DFT results

AlBe$_{3}$CuO$_{5}$ (space group R3m) by r²SCAN -> ΔH$_{f}$ -2.69 eV atom⁻¹
N$_{18}$Nb$_{35}$Re(111) surface (space group Cm) by r²SCAN -> surface energy 2.55 J m⁻²
La$_{2}$O$_{6}$RuV (space group P2$_{1}$/c) by r²SCAN -> theoretical minimum direct band gap 0.31 eV
CN$_{2}$Sr (space group Pa$\bar{3}$) by HSE06 -> theoretical minimum direct band gap 5.90 eV, theoretical band gap with SOC 5.66 eV
La$_{11}$S$_{6}$TcTe$_{12}$ (space group Cm) by r2SCANh -> crystallographic density D$_{x}$ 5.65 g/cc, ΔE vs. competing phases 102 meV/atom
B$_{2}$O$_{3}$ (space group I$\bar{4}$3d) by r²SCAN -> ΔH$_{f}$ -2.49 eV atom⁻¹; vs lab value: B2O3 (hexagonal, P3121): formation enthalpy -1272 kJ/mol
Li$_{17}$Mg$_{18}$Ni$_{4}$ (space group I4/mmm) by r²SCAN (remark: the magnetic order is undecided) -> total magnetic moment per atom 0.00 μB per atom
Se$_{2}$Zr (space group Cmcm) by r2SCAN+rVV10 -> volume per atom 26.8 Å^3/atom
AsPSi$_{7}$Zn (space group R3m) by r2SCAN+rVV10 -> shear modulus 46 GPa, Young modulus 116 GPa
ordered W$_{0.875}$Mo$_{0.125}$(01$\bar{1}$2) surface (space group R$\bar{3}$m) by r²SCAN (remark: on (01−12), next to Mo and W) -> r2SCAN E$_{act}$ for H$_{2}$O_ads dissociation 0.45 eV, r2SCAN final-state (FS) energy of H$_{2}$O split into neighbouring adsorbates -1.90 eV, TS energy for H$_{2}$O bond scission calculated with the r2SCAN meta-GGA -0.21 eV
Rh$_{3}$Sc$_{4}$Sn (space group P4/mmm) by r²SCAN -> shear modulus 44 GPa, Young modulus 118 GPa
MgCd2MnTe4 (space group I-4) by r²SCAN -> ΔH$_{f}$ -0.69 eV atom⁻¹
C$_{3}$In$_{2}$N$_{6}$ (space group Pnnm) by r²SCAN -> volume per atom 13.7 Å^3/atom
rutile O$_{2}$Os by r²SCAN -> crystallographic density D$_{x}$ 11.59 g/cc, ΔE vs. competing phases -33 meV/atom, E$_{coh}$ 5.65 eV atom⁻¹, total DOS at the Fermi energy 0.35 per eV per atom; vs lab value: density 11.4 g/cm³ (tetragonal, 298 K), cohesive energy 5.47 eV per atom (heats of formation)
Al$_{2}$Ca$_{2}$O$_{7}$Si (space group P2$_{1}$2$_{1}$2$_{1}$) by HSE06 -> theoretical band gap E$_{g}$ 6.06 eV; vs lab value: Al2Ca2O7Si (tetragonal, P-421m): optical gap 5.74 eV (powder, host absorption edge, undoped, diffuse reflectance)
O$_{12}$PtSr$_{4}$Ti$_{3}$ (space group P4/mnc), Na incorporated on the Sr sublattice by r2SCAN, against HSE06's band edges -> defect donor level below the conduction band edge 2.96 eV, dopant acceptor level above the VBM 0.46 eV, ionization energy of the deepest defect level, measured from the nearer band edge 0.46 eV
Li4WO5 (space group P-1) by HSE06 -> theoretical band gap E$_{g}$ 5.07 eV; vs lab value: optical gap 4.12 eV (powder, absorption onset in UV-Vis diffuse reflectance)
CsS$_{3}$Se$_{3}$(112) surface (space group P$\bar{1}$) by r2SCAN+rVV10 (remark: about 0.4 eV less on a face of like energy) -> E$_{vac}$ − E$_{VBM}$ (semilocal DFT) 4.90 eV, χ (semilocal DFT) 3.53 eV
Ba$_{7}$F$_{12}$I$_{2}$(10$\bar{1}$0) surface (space group P$\bar{6}$), same orientation, cut at a different position by r²SCAN -> surface energy 0.40 J m⁻²
C$_{2}$ScTi (space group R$\bar{3}$m) by r²SCAN -> shear modulus 122 GPa, Young modulus 307 GPa
Ga2Al2Sb3As (space group P-4m2) by r2SCAN+rVV10 -> ΔH$_{f}$ -0.29 eV atom⁻¹
Gd6MnO12 (space group R-3) by r²SCAN -> ΔH$_{f}$ -3.21 eV atom⁻¹
Ca$_{5}$O$_{24}$Re$_{6}$ (space group C2) by r²SCAN (remark: the magnetic order is undecided) -> total magnetic moment per atom 0.11 μB per atom
GaNiPt$_{2}$ (space group P4/mmm) by r²SCAN -> total magnetic moment per atom 0.22 μB per atom